Within r2SCAN meta-GGA, PdNiSn (P-62m) is found to have a cell volume per atom of 16 Å^3/atom.
In3PAs2 (Imm2) was studied in DFT (PBEsol), where its cell volume per atom equals 27 Å^3/atom.
Within DFT (PBEsol), WCoGe (P-62m) is found to have a cell volume per atom of 13 Å^3/atom.
Within MACE-MPA-0 (machine-learned potential), V4ZnAlC2 (Amm2) is found to have a cell volume per atom of 12 Å^3/atom.
Nb3TeI7 (P3m1) was studied in rVV10, where its cell volume per atom equals 33 Å^3/atom.
Within r2SCAN meta-GGA, Pd5CuGa6 (Cmmm) is found to have a cell volume per atom of 14 Å^3/atom.
Within r2SCAN meta-GGA, Ga3AlAs4 (Amm2) is found to have a cell volume per atom of 23 Å^3/atom.
Within N12, Ni6AuAg3InSn (P3m1) is found to have a cell volume per atom of 16 Å^3/atom.
pucherite (bismuth orthovanadate) was studied in DFT (PBEsol), where its cell volume per atom equals 13 Å^3/atom. As measured, it has a volume of 13.44 Å³/atom (diffraction).
Within WC, CaZnSO (Pmm2) is found to have a cell volume per atom of 17 Å^3/atom.
ordered Ta0.2Nb0.8 (I4/m) was studied in r2SCAN+D3(BJ)-ATM, where its cell volume per atom equals 18 Å^3/atom.
tungsten telluride (WTe2) (Pmn2_1) was studied in r2SCAN+D3(BJ), where its cell volume per atom equals 26 Å^3/atom.
Within r2SCAN meta-GGA, Co2Ni3 (I4/mmm) is found to have a cell volume per atom of 11 Å^3/atom.
germanium oxide (GeO2) (Cc) was studied in MACE-MPA-0+D3(BJ) (machine-learned potential), where its cell volume per atom equals 16 Å^3/atom. As measured, GeO2 (P42/mnm) has a volume of 9.20 Å³/atom (diffraction).
Within r2SCAN meta-GGA, YRhGa (Pnma) is found to have a cell volume per atom of 19 Å^3/atom.
TiNbTa4Ni2Al16 (Fmm2) was studied in DFT (PBEsol), where its cell volume per atom equals 15 Å^3/atom.
Zr2TiSiO8 (Pm) was studied in rigid-ion Morse (force field) (remark: doubtful: it relaxed to a cell whose proportions differ from the given one's by over 8%), where its cell volume per atom equals 12 Å^3/atom.
Within SevenNet-0 (machine-learned potential), CuAgBiO3 (Pc) is found to have a cell volume per atom of 15 Å^3/atom.
Within DFT (PBEsol), La5Bi4Sb (Immm) is found to have a cell volume per atom of 35 Å^3/atom.
ZnIn2SnN4 (Pmm2) was studied in GAM, where its cell volume per atom equals 16 Å^3/atom.
Within r2SCAN meta-GGA, CaZnIn (P-62m) is found to have a cell volume per atom of 24 Å^3/atom.
Within DFT (PBEsol), ScTaN2 (P6_3/mmc) is found to have a cell volume per atom of 11 Å^3/atom.
Within r2SCAN meta-GGA, Pd4Cu3In2 (C2/m) is found to have a cell volume per atom of 15 Å^3/atom.
Within SevenNet-l3i5 (machine-learned potential), Tl2PtBr4 (P4/mmm) is found to have a cell volume per atom of 36 Å^3/atom.
Within r2SCAN meta-GGA, Mn2Fe2PtNi (Amm2) (remark: doubtful: it relaxed to a cell whose proportions differ from the given one's by over 8%) is found to have a cell volume per atom of 13 Å^3/atom.
Within DFT (PBEsol), LaCr2SiGeC (P4mm) is found to have a cell volume per atom of 14 Å^3/atom.
YPd2Au8 (C2/m) was studied in PET-OMAD-S (machine-learned potential), where its cell volume per atom equals 17 Å^3/atom.
Within r2SCAN meta-GGA, RhIrPt2 (F222) is found to have a cell volume per atom of 15 Å^3/atom.
Within r2SCAN+SOC, MgPd8 (I4/mmm) is found to have a cell volume per atom of 15 Å^3/atom.
Within r2SCAN meta-GGA, ordered Zr0.5Ti0.5PtPd2 (P4/mmm) is found to have a cell volume per atom of 15 Å^3/atom.
Within BEEF-vdW, CSiGe2 (Pmn2_1) is found to have a cell volume per atom of 17 Å^3/atom.
Within DFT (PBEsol), In4Al4AsP5Sb2 (P1) is found to have a cell volume per atom of 25 Å^3/atom.